First-principles data

AgPbSeBr (P4/nmm)
functional: HSE06
calculated band gap: 0.00 eV

Fe2PtAu3Ir2 (Pmmm)
functional: PBEsol+DMFT
calculated band gap: 0.00 eV

ilmenite cadmium metastannate, at 6 GPa
functional: LDA
calculated band gap: 1.42 eV
measured: CdSnO3 (ilmenite, R-3) at ambient pressure: band gap 3.07 eV

AuSi2 (Pbca)
functional: optB88-vdW
calculated band gap: 0.00 eV

Sr2InBi5 (Cmmm)
functional: HISS
remark: doubtful: it relaxed to a cell whose proportions differ from the given one's by over 8%
calculated band gap: 0.00 eV

CrNb2CN2 (I4/mmm)
functional: LDA
calculated band gap: 0.00 eV

SrLa2SnO6 (R3), R3 order with 40% unlike pairs
functional: GGA-PBEsol
remark: doubtful: a label or description may not fit the structure that was computed
calculated band gap: 3.42 eV

strontium pyrotantalate (Cmc21), +3% biaxial strain in the (001) plane
functional: M06-SX
calculated band gap: 4.82 eV
measured: unstrained Sr2Ta2O7 (Cmcm): band gap 4.6 eV